Calculations on the (1 1 0) surface plane of orthorhombic thallium copper zirconium selenide TlCuZrSe₃ (#63) (film thickness 3.7 Å) with HISS+SOC yield an electron affinity χ of 3.92 eV.

With HSE, we obtain for Ba2Si3 (Cmcm) a DOS within ~0.4 eV of E_F of 0.382 states/eV per atom.

Calculations on the neutral point defect Vac_{As} (site 2 of 4) in orthorhombic In₅GaAs₄Sb₂ (#25) (supercell size: 24 atoms, reference: pure elements) with r²SCAN yield a defect formation enthalpy ΔH_f of 2.76 eV.

With HSE, we obtain for Al substituting for Ge in LaPtGeSi (P21/m) (1 in 8) a DOS within ~0.4 eV of E_F of 0.306 states/eV per atom.

Calculations on monoclinic hafnium titanium tin sulfide HfTiSnS₆ (#8) with r²SCAN+D3(BJ) yield a m_e* of 0.71 m_e.

Calculations on the point defect Mn_{Cr} in tetragonal chromium(III) nitride (#139) (substitution level 1/16) with r²SCAN (remark: doubtful: the moment doesn't fit the electron count, so bands are partly filled on this k-mesh) yield a total spin magnetic moment of the cell of 0.815 μ_B and a largest atomic spin magnetic moment of 3.207 μ_B.

With GGA-PBEsol, we obtain for tetragonal MnRu₅Al₄ intermetallic (#123) an a-axis length of 2.962 Å, a c-axis length of 14.89 Å, a theoretical density of 8.490 g/cm³, a mean distance to the closest neighbouring atom of 2.554 Å and a minimum atomic pair distance r_min of 2.539 Å.

With r²SCAN, we obtain for the (1 1 0) surface plane of tetragonal MgRuGa intermetallic (#107) (film thickness 9.0 Å) a surface energy per unit area of 1.56 J/m^2.

With SevenNet-0 (machine-learned potential), we obtain for the (0 0 1) surface plane of orthorhombic Ni₅Al intermetallic (#59) (film thickness 9.9 Å) a surface energy per unit area of 2.08 J/m^2.

Calculations on the neutral point defect Vac_{Se} in a sheet of SbSe₂ (Se-rich limit, 48-atom supercell) with r²SCAN (remark: doubtful) yield a defect formation enthalpy ΔH_f of -0.07 eV.

Calculations on the (1 0 0) surface plane of orthorhombic Rh₂Pt intermetallic (#62) (film thickness 8.1 Å) with r²SCAN+SOC yield a DOS within ~0.2 eV of E_F of 1.748 states/eV per atom.

Calculations on orthorhombic magnesium molybdenum tungsten nitride Mg₄MoW₃N₈ (#44) with OFR2 (remark: doubtful: it includes the strain energy of another functional's geometry) yield an E_mix (ref. MgMoN₂ and MgWN₂, both P63/mmc) of -1.548 meV per atom.

Calculations on the (1 0 0) surface plane of orthorhombic Zr₂Sn intermetallic (#62) (film thickness 5.9 Å) with HSE (remark: doubtful: it includes the strain energy of another functional's geometry) yield a surface energy per unit area of 1.63 J/m^2.

Experiment gives Cu2O (Pn-3m) a volume of 12.96 Å³/atom (diffraction). Calculations on orthorhombic red copper oxide (#63) with MACE-MPA-0 (machine-learned potential) yield an average volume per atom of 13.8 Å³ per atom.

With MACE-MPA-0 (machine-learned potential), we obtain for tetragonal vanadium iron sulfide V₄FeS₄ (#87) a bulk modulus B_0 of 128 GPa.

With HSE12, we obtain for monoclinic RuCu₅ intermetallic (#6) an average volume per atom of 12.3 Å³ per atom.